DFT results

crystal	symmetry	case	method	computed largest energy gap near the Fermi level [eV]	computed HOMO-LUMO gap [eV]	experimental value
MgBi2O6	P42/mnm	Pb substituting for Bi, 12.5% Pb	r2SCAN meta-GGA	0.212	0.000	undoped MgBi2O6 (P42/mnm): band gap = 1.8 eV (powder, optical band gap)
SnGe11Si2	Cm	neutral Si self-interstitial (Si_i), 42-atom cell	r2SCAN meta-GGA	0.202	0.000	-
SbVO4	I41md	neutral O vacancy (next to 1 Sb and 2 V), 24-atom cell	r2SCAN meta-GGA	0.387	0.387	-
Sc4In2AlN7	C2/m	neutral Sc-on-In antisite, 42-atom cell	r2SCAN meta-GGA	1.319	1.319	-